With DFT (PBE), we obtain for SiC (Cm) a volume of 10.8 Å³/atom. In experiments on SiC (27-layer polytype, R3m), the volume is 10.34 Å³/atom (diffraction). With MACE-MPA-0+D3(BJ) (machine-learned potential), we obtain for Mg5Zn2O7 (C2/m) (under uniaxial strain of +4.5% in the [010] direction) a volume of 9.7 Å³/atom. With r2SCAN+rVV10, we obtain for rocksalt TaC (Fm-3m) a volume of 11.1 Å³/atom. In the lab, it shows a volume of 11.04 Å³/atom (diffraction). With vdW-DF-cx, we obtain for In4B2P3Sb2As (Cm) a volume of 21.8 Å³/atom. With DFT (PBE), we obtain for hcp Rh (under uniaxial strain of +1% in the [0001] direction) a volume of 14.1 Å³/atom. In experiments on unstrained Rh (Fm-3m), the volume is 13.75 Å³/atom (diffraction). With DFT (PBE), we obtain for V2CO (R-3m) a volume of 9.4 Å³/atom. With DFT (r2SCAN), we obtain for B2 TiRu (under 3 GPa) a volume of 14.3 Å³/atom. When TiRu (Pm-3m) at ambient pressure is measured, the volume is 14.42 Å³/atom (diffraction). With DFT (r2SCAN), we obtain for Li2TaNbO6 (R-3) a volume of 10.6 Å³/atom.